{"compound": "Au", "space_group": "Fm-3m", "observed": "volume = 16.88 Å³/atom (293 K, diffraction)", "method": "GGA-PBE", "atomic volume [A^3/atom]": 18}
{"compound": "GeSi3", "space_group": "C2/m", "method": "GFN1-xTB (tight binding)", "atomic volume [A^3/atom]": 23}
{"compound": "TaNbN2", "space_group": "P-6m2", "system": "P-6m2 order with 25% unlike pairs", "method": "PET-MAD-S 1.6 (machine-learned potential)", "atomic volume [A^3/atom]": 11}
{"compound": "SnMoS₂Se₂", "space_group": "P3m1, trigonal", "system": "-0.75% biaxial strain parallel to (0001)", "method": "r2SCAN+rVV10", "atomic volume [A^3/atom]": 21}